Simulation summary

crystal & space group & system & lab value & functional & remark & result \\
\hline
Ti$_3$Ir(010) surface & Immm & 4.4 Å film & bulk Ti3Ir (A15, Pm-3n): band gap = 0 eV (a metal, no gap) & DFT (PBEsol) & - & calculated band gap E$_g$ 0.00 eV \\
AlB2-type uranium diboride & - & U-site Nb, 1 in 12 & - & HSE06 hybrid DFT & - & substitution energy E$_{sub}$ 0.36 eV \\
MnCo3 & P-6m2 & (11-20) surface, 6.1 Å film & - & r2SCAN meta-GGA & - & γ$_{surf}$ 1.83 J m-2 \\
MgZn4O5 & Immm & - & Mg0.2Zn0.8O (wurtzite, P63mc): band gap = 3.58 eV (film, 300 K, UV-Vis transmittance and reflectance) & DFT (PBEsol) & - & calculated widest DOS gap near the Fermi level E$_F$ 1.293 eV; calculated electronic gap between occupied and empty levels 1.293 eV \\
CoPt$_3$Cu$_3$(11$\bar{2}$0) surface & R3m & 6.6 Å film & - & r2SCAN meta-GGA & doubtful & γ$_{surf}$ 1.92 J m-2 \\
K$_2$SrCd$_2$O$_4$(010) surface & C2/m & 3.7 Å film & - & HSE06 hybrid DFT & - & mean nearest-neighbour distance 2.177 Å; film thickness t from the outermost nuclear positions 2.303 Å; shortest interatomic contact 2.022 Å \\
Mg$_3$MnO$_4$(100) surface & I4/mmm & 10.6 Å film & - & BEEF-vdW & not the ground state; doubtful: it includes the strain energy of another functional's geometry & γ$_{surf}$ 0.77 J m-2 \\
AgCNS & Pnnm & Cd substituting for Ag, 1 in 8 & - & DFT-LDA & doubtful: the moment doesn't fit the electron count, so bands are partly filled on this k-mesh & total spin magnetic moment of the cell 0.751 Bohr magnetons; highest spin magnetic moment among all atomic sites 0.341 Bohr magnetons \\
W7Ag & Cmmm & (100) surface, 4.7 Å film & - & HSE06 hybrid DFT & - & work function 4.17 eV \\
tantalum monoarsenide & P6$_3$/mmc & - & - & SOGGA & doubtful: it includes the strain energy of another functional's geometry & enthalpy of formation -0.54 eV atom⁻¹ \\
BaIn$_2$Te$_4$(101) surface & P4/nbm & 13.6 Å film & - & HSE06 hybrid DFT & - & calculated band gap E$_g$ 1.78 eV \\
Ag5Al4 & I4/mmm & (100) surface, 8.7 Å film & - & vdW-DF-cx & - & calculated band gap E$_g$ 0.00 eV \\
Nb$_2$WMo$_4$ & Fmm2 & Nb-site Ta (next to 2 Mo, 4 Nb and 2 W), 12.5% Ta & - & TM & - & near-Fermi-level density of states (DOS, window half-width ≈ 0.4 eV) 0.588 states/eV per atom \\
Yb$_2$ZnS$_2$Te$_2$O$_{14}$ & P$\bar{1}$ & Yb-site Y, 1 in 4 & - & DFT (PBEsol) & - & a 5.428 Å; b-axis lattice constant 7.992 Å; lattice constant c 8.089 Å; average distance from the impurity site to the 6 nearest atoms 2.274 Å; change in cell volume per atom 0.280 % \\
Sn$_6$GeSi$_5$ & Pm & Si-site Sb (site 3 of 5), 1 in 10 & - & SG4 & doubtful: it includes the strain energy of another functional's geometry & substitution energy E$_{sub}$ 0.29 eV \\
Ba$_2$Pt$_3$AuGa$_4$ & P$\bar{4}$m2 & neutral Au interstitial, 30-atom cell, from the pure elements & - & rMS-RPBEl & doubtful: it includes the strain energy of another functional's geometry & defect formation energy 0.88 eV \\
ScNi2Ag & P4/mmm & Hf substituting for Sc, 1 in 8 & - & r2SCAN+SOC & - & near-Fermi-level density of states (DOS, window half-width ≈ 0.4 eV) 0.490 states/eV per atom \\
Pt8Sb & I4/mmm & neutral Sb-on-Pt antisite (next to 11 Pt and 1 Sb), 27-atom cell & - & HISS & - & near-Fermi-level density of states (DOS, window half-width ≈ 0.4 eV) 0.566 states/eV per atom \\
Sc$_5$InN$_6$ & P2/m & Sc-site Mg (site 3 of 3), 1 in 10 & - & r2SCAN meta-GGA & - & a 5.553 Å; b-axis lattice constant 3.210 Å; lattice constant c 7.814 Å; average distance from the impurity site to the 6 nearest atoms 2.289 Å; change in cell volume per atom -0.592 % \\
In$_3$Au$_2$P$_5$ & C2/m & - & - & TM & - & near-Fermi-level density of states (DOS, window half-width ≈ 0.4 eV) 0.447 states/eV per atom \\
Mo$_2$SiGe$_3$(010) surface & Cm & 8.2 Å film & - & HSE06 hybrid DFT & doubtful: it includes the strain energy of another functional's geometry & γ$_{surf}$ 2.48 J m-2 \\
KZnSb(11$\bar{2}$0) surface & P6$_3$/mmc & 6.7 Å film & - & HSE06 hybrid DFT & - & ionization potential 4.28 eV \\
Sr$_2$CuGaO$_3$S(100) surface & P4/nmm & 3.8 Å film & - & LDA+U & doubtful: it includes the strain energy of another functional's geometry & γ$_{surf}$ 1.16 J m-2 \\
Pd$_6$AuIn$_8$(10$\bar{1}$1) surface & R$\bar{3}$ & 12.5 Å film & - & HSE06 hybrid DFT & - & work function 4.30 eV \\